First-principles data

When the (10-10) face of rhombohedral beryllium silicon nitride (R32, No. 155) is calculated with DFT-r2SCAN, the ionization potential (IP) is 6.15 eV. Experiment gives MnTe (P63mc) an ionisation energy of 5 eV (film, UPS work function plus XPS valence-band maximum). We ran r2SCAN+rVV10 on the (20-23) face of alpha-manganese monotelluride and found that its ionization potential (IP) is 4.79 eV.